Computed values

Crystal  Space group  System  Method  Remark  Result  measured
GeTi3O8  P2/m  H substituting for O (site 1 of 4), 12.5% H  r²SCAN  -  theoretical largest Eg near the Fermi energy 2.115 eV; theoretical energy of the lowest unoccupied state relative to the highest occupied state 0.000 eV  -
WMo₃S₆Te₂  Pm, monoclinic  neutral S-site vacancy (site 2 of 6), 24 atoms per supercell  DSH  -  theoretical largest Eg near the Fermi energy 0.591 eV; theoretical energy of the lowest unoccupied state relative to the highest occupied state 0.591 eV  -
MgPb2SSe2  Imm2  In substituting for Pb (site 2 of 2), 25% In  PBEsol+D3  -  theoretical largest Eg near the Fermi energy 0.234 eV; theoretical energy of the lowest unoccupied state relative to the highest occupied state 0.000 eV  -
Na₂ZnGeO₄  Pc, monoclinic  neutral Na-site vacancy (site 2 of 2), 32 atoms per supercell  DD-PBE0  -  theoretical largest Eg near the Fermi energy 4.326 eV; theoretical energy of the lowest unoccupied state relative to the highest occupied state 1.543 eV; total spin moment per cell 1 μB; highest spin moment of any atom 0.625 μB  -
AgNCO  Cmcm  Cr substituting for Ag, 12.5% Cr  HSE06+D3(BJ)  doubtful  theoretical largest Eg near the Fermi energy 1.058 eV  undoped AgNCO (Cmcm): optical gap 4.0 eV (optical)
LiLuS₂  R3̄m, rhombohedral  N substitutional on S, 1 out of 14  HSE06  -  theoretical largest Eg near the Fermi energy 3.184 eV; theoretical energy of the lowest unoccupied state relative to the highest occupied state 0.000 eV  -
CaMg₆ZnO₈  P4/mmm, tetragonal  -  HSE06  -  theoretical largest Eg near the Fermi energy 4.510 eV; theoretical energy of the lowest unoccupied state relative to the highest occupied state 4.510 eV  -
Na2YScSe4  P2/m  neutral Sc vacancy, 32-atom cell  HSE06  -  theoretical largest Eg near the Fermi energy 2.140 eV; theoretical energy of the lowest unoccupied state relative to the highest occupied state 0.000 eV; highest spin moment of any atom 0.289 μB  -